First-principles data

We ran r²SCAN+D3(BJ) on Te substituting for Se (next to 3 Ta) in TaMoSe4 (P-6m2) (1 in 16) and found that its a is 3.389 Å, its c-axis lattice parameter is 13.09 Å, its mean distance between the dopant and its 3 nearest neighbours is 2.761 Å and its per-atom volume change ΔV/V0 is 1.813 %.
We ran WC on Rb2OsBr6 (Fm-3m) and found that its density of states within about 0.2 eV of the Fermi energy is 0.550 states/eV per atom, its spin polarization near the Fermi level is -97.01 % and its maximum local spin moment is 1.295 μ_B.
When a sheet of monoclinic ordered SnS1.25Se0.75 (Pm, No. 6) (1 layer) is calculated with MACE-MPA-0+D3(BJ) (machine-learned potential), the formation energy is -0.40 eV/atom.
When hexagonal TiS (titanium(II) sulfide) (P-6m2, No. 187) is calculated with GGA-PBEsol, the mean magnitude of the group velocity on the Fermi surface is 2.180 10⁵ m/s.
We ran r²SCAN on a neutral Si vacancy (site 1 of 2) in Sn2Si3Ge5 (Cm) (30-atom cell, from the pure elements) (remark: doubtful) and found that its defect formation energy is 2.50 eV.
When the (11-20) surface of Pb2SnSe3 (P-3m1) (4.3 Å film) is calculated with HSE, the calculated bandgap is 1.82 eV. Experiment gives Pb2SnSe3 (alloy, Fm-3m) a band gap of 0.1 eV (film, doped, 2 K, infrared Landau-level magneto-spectroscopy).
When a sheet of monoclinic WMoS2Te2 (Cm, No. 8) (3 layers) is calculated with rev-vdW-DF2, the calculated bandgap is 1.05 eV.
We ran r²SCAN on the point defect Se_Te (site 4 of 5) in monoclinic Cd2Mn3Te5 (Cm, No. 8) (1 in 15) (remark: not the ground state) and found that its total spin moment ms of the cell is 45 μ_B and its maximum local spin moment is 4.447 μ_B.
We ran DFT-LDA on As substituting for C (next to 4 Si) in SiGeC2 (P-4m2) (1 in 16) (remark: doubtful: it includes the strain energy of another functional's geometry) and found that its ΔE_sub is 2.98 eV.
We ran GGA-PBEsol on monoclinic In2Ga2PAs3(010) (Cm, No. 8) (6.2 Å film) and found that its ionization potential is 5.06 eV.
We ran rev-vdW-DF2 on a sheet of 1T-chromium ditelluride (5 layers) and found that its work function φ is 5.29 eV.
We ran SevenNet-0 (machine-learned potential) on LiNbO3-type lithium osmate(11-20) (10.1 Å film) and found that its surface formation energy is 0.93 J/m2.